Calculated properties

When BaAg2GeSSe3 (space group P1) (-1% uniaxial strain along [100]) is calculated with r²SCAN, the strain-induced change in total energy is 0.339 meV per atom and the uniaxial normal stress (compression negative) is -0.413 GPa. When Ca₄Zn₂SbAsBi₂ (space group No. 8) is calculated with PET-MAD-S 1.6 (machine-learned potential), the softest optical mode frequency at q = 0 (negative if unstable) is 47.27 cm⁻¹. When ZrRb₂ClI₄Br (space group No. 107) is calculated with GGA-PBEsol (remark: doubtful: the cell and its end members may not have kept one structure), the mixing energy relative to Rb₂ZrClBr₅ and Rb₂ZrClI₅ in the I4mm structure is -1.821 meV per atom. We ran GGA-PBEsol on Al₆Si₅ (space group No. 167) (under biaxial strain of -1.6% in the (0001) plane) (remark: without LO-TO splitting) and found that its highest optical phonon frequency at Γ is 447 cm⁻¹. When RhAgCs₂F₆ (space group No. 225) is calculated with GGA-PBEsol, the G_VRH is 16.35 GPa, the Hill-averaged Young's modulus is 44.41 GPa, the second-order elastic constant C11 is 74.12 GPa, the second-order elastic constant C12 is 41.06 GPa and the second-order elastic constant C44 is 16.23 GPa. When WP (space group No. 109) is calculated with PET-OMAD-S (machine-learned potential), the average volume per atom is 14.3 Å³ per atom. As measured, WP (Pnma) has a volume of 14.39 Å³/atom (diffraction). When Cd₃LiRbO₄ (space group No. 8) is calculated with GGA-PBEsol, the softest optical mode frequency at q = 0 (negative if unstable) is 61.39 cm⁻¹. We ran r²SCAN on ZnMg₃O₄ (space group No. 166) (+1.6% axial strain in the [11̄00] direction) and found that its average lattice thermal conductivity at 300 K is 11.68 W/m-K, its κ_lat ⊥ c at 300 K is 14.47 W/m-K, its lattice thermal conductivity parallel to c (300 K) is 6.103 W/m-K and its average lattice thermal conductivity of the isotopically pure crystal at 300 K is 12.18 W/m-K. We ran HSE on TiO₂ (space group No. 59) (remark: doubtful: it includes the strain energy of another functional's geometry) and found that its E_f is -3.15 eV per atom. In experiments on TiO2 (rutile, P42/mnm), the formation enthalpy is -932 kJ/mol (298 K). When Mo₂BaK₂O₈ (space group No. 166) is calculated with GGA-PBEsol, the average volume per atom is 16.9 Å³ per atom. When Zn₃CdO₄ (space group No. 160) (under biaxial strain of -1.6% in the (112̄0) plane) is calculated with GGA-PBEsol, the softest optical mode frequency at q = 0 (negative if unstable) is 36.52 cm⁻¹. When PdAu (space group R-3m) is calculated with PET-MAD-S 1.6 (machine-learned potential), the average volume per atom is 16.3 Å³ per atom. When W₆TiTa (space group No. 123) is calculated with GGA-PBEsol, the average volume per atom is 15.8 Å³ per atom. When Mg₃BN₃ (space group No. 194) (external pressure of 4 GPa) is calculated with HSE, the a is 3.486 Å, the c is 15.88 Å, the density is 2.499 g/cm3, the nearest-neighbor distance averaged over all atoms is 1.722 Å, the smallest first-neighbour distance of magnesium is 2.013 Å and the longest Mg–neighbour distance in the first coordination sphere is 2.107 Å. Measurements on Mg3BN3 (P63/mmc) at ambient pressure find a = 3.545, c = 16.035 Å (diffraction). Measurements on Mg3BN3 (hexagonal, Mg3BN3(I), low-pressure phase, P63/mmc) find a density of 2.39 g/cm³. When Ga₂Al₃CoSc₃ (space group No. 189) is calculated with r²SCAN, the electronic density of states near the Fermi level (within about 0.2 eV) is 0.371 states/eV per atom. We ran TM on InAu (space group No. 194) and found that its E_f is -0.15 eV per atom. As measured, InAu (phase not stated) has a formation enthalpy of -10.8 kcal/mol (298.15 K).